Computed values

Within PBE, monoclinic VTiSi4 (010) in No. 13 (film thickness 16.9 Å) is found to have an E_vac − EF of 3.83 eV.
Within vdW-DF-cx, a free-standing 2D crystal of monoclinic HfTeS2 in No. 11 (1L) is found to have an E_vac − EF of 4.70 eV.
rhombohedral PbTh (11-20) in No. 166 (film thickness 5.2 Å) was studied in r²SCAN+SOC, where its E_vac − EF equals 3.28 eV.
Within PBE, a film with its surfaces parallel to the (110) planes of Ni2MnSi (thickness ≈ 8 Å) is found to have an E_vac − EF of 4.59 eV.
monoclinic Al4Mg (001) in No. 12 (film thickness 6.2 Å) was studied in AM05, where its E_vac − EF equals 4.04 eV.
Within LDA, orthorhombic PtHfSi2 (100) in No. 31 (film thickness 8.2 Å) is found to have an E_vac − EF of 4.50 eV.
Within PBEsol, tetragonal FeZrRbAs2 (100) in No. 119 (film thickness 6.3 Å) is found to have an E_vac − EF of 3.65 eV.
hexagonal tungsten mononitride (10-10) in No. 186 (film thickness 10.0 Å) was studied in PBEsol, where its E_vac − EF equals 4.90 eV. Experimentally, WN (phase not stated) has a work function of 5 eV (capacitor top electrode material).
CoPdO2 delafossite (11-20) (film thickness 5.7 Å) was studied in PBE, where its E_vac − EF equals 4.80 eV. Measurements on CoPdO2 (R-3m) find a work function of 7.8 eV (single crystal, (0001) face, scanning tunnelling microscopy).
Within PBE, theta-tantalum nitride (11-20) (film thickness 10.3 Å) is found to have an E_vac − EF of 4.43 eV. In experiments on TaN (phase not stated), the work function is 4.3 eV (film, approximate, gate metal).
rutile iridium oxide (100) (film thickness 9.0 Å) was studied in PBEsol, where its E_vac − EF equals 6.29 eV.
Within PBE, tetragonal Ga2Zn2K (100) in No. 129 (film thickness 4.4 Å) is found to have an E_vac − EF of 2.86 eV.
The (001) surface of Ti2CrN3 in Immm (13.2 Å film) was studied in PBEsol, where its E_vac − EF equals 3.45 eV.
monoclinic ordered PdGe0.5Si0.5 (010) in No. 11 (film thickness 5.2 Å) was studied in PBEsol, where its E_vac − EF equals 4.58 eV.
Within PBE, the (110) surface of Ti in Fm-3m (5.7 Å film) is found to have an E_vac − EF of 3.34 eV. In experiments on Ti (P63/mmc), the work function is 4.1 eV (polycrystal, preferred literature value).
Within PBEsol, a film with its surfaces parallel to the (100) planes of chromium phosphide (~8 Å thick, outermost P replaced by Sb) (remark: doubtful) is found to have an E_vac − EF of 4.51 eV.
A free-standing 2D crystal of trigonal hafnium ditelluride in No. 164 (5-layer-thick film) was studied in PBEsol, where its E_vac − EF equals 4.78 eV.
Tin on the germanium site (Sn_Ge) in a sheet of PbAl2GeI2 (1 of 4 replaced) was studied in PBE (remark: doubtful), where its E_vac − EF equals 3.97 eV.
hexagonal Cd2Th (11-20) in No. 191 (film thickness 12.6 Å) was studied in PBEsol, where its E_vac − EF equals 4.00 eV.
The (110) surface of VFe in Pm-3m (6.0 Å film) was studied in LDA, where its E_vac − EF equals 4.83 eV.
Within PBE, C49-titanium disilicide (001) (film thickness 8.9 Å) is found to have an E_vac − EF of 4.50 eV. Experimentally, TiSi2 (Fddd) has a work function of 3.95 eV.
The (010) surface of PdNi3Si4 in P21/m (3.4 Å film) was studied in PBE, where its E_vac − EF equals 4.52 eV.
The (10-10) surface of AuCuSb2 in P-3m1 (7.4 Å film) was studied in PBEsol+D3, where its E_vac − EF equals 4.21 eV.
monoclinic Sn2Ni3Ag2 (010) in No. 8 (film thickness 4.0 Å) was studied in LDA, where its E_vac − EF equals 4.70 eV.
monoclinic Ta3Hf2 (100) in No. 12 (film thickness 20.7 Å) was studied in rev-vdW-DF2, where its E_vac − EF equals 3.55 eV.
Within PBEsol, trigonal Zr2HfN3 (10-10) in No. 164 (film thickness 5.6 Å) is found to have an E_vac − EF of 3.81 eV.
Within PBE, a film with its surfaces parallel to the (100) planes of ordered MoSi0.5Ge0.5 (thickness ≈ 10 Å) is found to have an E_vac − EF of 4.26 eV.
The (110) surface of fluorite-type LuH2 in Fm-3m (10.6 Å film) was studied in PBE, where its E_vac − EF equals 1.97 eV.
monoclinic TiZrGeSi3 (100) in No. 5 (film thickness 8.7 Å) was studied in PBE, where its E_vac − EF equals 4.06 eV.
Within PBE, the (11-20) surface of WC-type NbN in P-6m2 (8.9 Å film) is found to have an E_vac − EF of 4.08 eV. As measured, NbN (phase not stated) has a work function of 3.92 eV.
Within LDA, a sheet of 1T-TiTe2 in P-3m1 (3 layers) is found to have an E_vac − EF of 5.08 eV. Measurements on TiTe2 (1T-CdI2 type, P-3m1) find a work function of 5.5 eV ((001) face, very-low-energy electron diffraction).
monoclinic ordered CoGe0.5Si0.5 (001) in No. 4 (film thickness 4.5 Å) was studied in PBEsol, where its E_vac − EF equals 4.69 eV.